{"compound": "Cd2CaP2", "space_group": "P-3m1, trigonal", "system": "(0001) plane strained biaxially by -1%", "method": "RPBE", "theoretical minimum direct band gap [eV]": 1.058, "experiment": "unstrained Cd2CaP2 (P-3m1): band gap = 1.58 eV (powder, photoluminescence)"}
{"compound": "Al", "space_group": "Im-3m", "method": "PBEsol+D3(BJ)", "V/N [Å3/atom]": 15.9, "experiment": "Al (Fm-3m): volume = 16.41 Å³/atom (diffraction)"}
{"compound": "SiGe", "space_group": "P-3m1, trigonal", "method": "HSE06 hybrid DFT", "theoretical minimum direct band gap [eV]": 0.559}
{"compound": "Ti2CaBaO6", "space_group": "P4mm, tetragonal", "method": "PBEsol+U", "conduction-band effective mass [m0]": 0.75}